PBEsol run on GaAlNP (P3m1), (11-20) surface, 6.9 Å film finished: ionization energy = 5.27 eV
PBE run on TiSiC2 (P3m1), (11-20) surface, 9.7 Å film finished: electron affinity = 3.26 eV
rev-vdW-DF2 run on orthorhombic Sb2Se3 (Pnma) finished: lattice constant a = 11.90 Å, lattice constant b = 4.021 Å, lattice constant c = 11.44 Å, density = 5.832 g/cm³, mean distance to the nearest neighbour = 2.702 Å, mean spacing of the layers = 5.948 Å; vs experimental value: a = 11.775, b = 3.975, c = 11.626 Å (orthorhombic, 300 K, Pnma setting, powder XRD, on the paper's own axes), density = 5.81 g/cm³ (300 K)
r2SCAN run on SnSi2CGe2 (Cm) finished: lattice constant a = 16.66 Å, lattice constant b = 3.733 Å, lattice constant c = 7.606 Å, density = 4.787 g/cm³, mean distance to the nearest neighbour = 2.222 Å, β of the conventional cell = 103.0 °
PBEsol run on CdZnSeTe (R3m) finished: volume = 27.9 Å³/atom
PET-MAD-S 1.6 (machine-learned potential) run on NbTiS4 (Pmn2_1) finished: volume = 19.5 Å³/atom
PBE run on SrI2 (Pnma) finished: calculated smallest direct gap = 3.827 eV
LDA run on ordered Sc0.875Al0.125N (Cmmm), Mn-on-Sc substitution (Mn_Sc) (site 3 of 3), 1 in 14 (remark: doubtful: the moment doesn't fit the electron count, so bands are partly filled on this k-mesh) finished: net spin moment of the cell = 2.223 μB, largest spin moment on one atom = 2.138 μB
PET-OMat-S (machine-learned potential) run on GeP, Si-on-Ge substitution (Si_Ge) (site 3 of 3) in a sheet, 1 in 18 finished: substitution energy = -0.27 eV
PBE+D3(BJ) run on NbW2MoS8 (Pmm2), neutral S on the W site (S_W) (site 1 of 2), 24-atom cell finished: density of states within about 0.4 eV of the Fermi level = 0.189 states/eV per atom
PBEsol run on NiTi2 (Fm-3m), (111) surface, 10.1 Å film finished: density of states within about 0.2 eV of the Fermi level = 1.793 states/eV per atom
PBE run on CdInGaO4 (Imma), neutral missing Cd atom (v_Cd), 28-atom cell finished: mean outward shift of the defect site's first shell of neighbours = 0.093 Å, largest shift of a host atom = 0.158 Å
PET-MAD-S 1.6 (machine-learned potential) run on ordered Sn0.5Ge0.5Te (Cm) (remark: doubtful) finished: volume = 30.4 Å³/atom
PBE run on Ba2In2O5 (Ima2) finished: lattice constant a = 16.89 Å, lattice constant b = 6.240 Å, lattice constant c = 6.061 Å, density = 6.077 g/cm³, mean distance to the nearest neighbour = 2.244 Å, mean distance from Ba to its 7 nearest neighbours = 2.815 Å; vs experimental value: a = 16.754, b = 6.105, c = 5.973 Å (diffraction, on the paper's own axes)
r2SCAN run on HfZr2TiO8 (Cmmm), (010) surface, 3.4 Å film finished: surface energy = 2.09 J/m2
LDA run on Si-II finished: lattice constant a = 4.764 Å, lattice constant c = 2.623 Å, density = 3.133 g/cm³, mean distance to the nearest neighbour = 2.471 Å, shortest distance between two atoms = 2.471 Å; vs experimental value: Si (phase not stated): density = 2.33 g/cm³ (p+ diffused layer)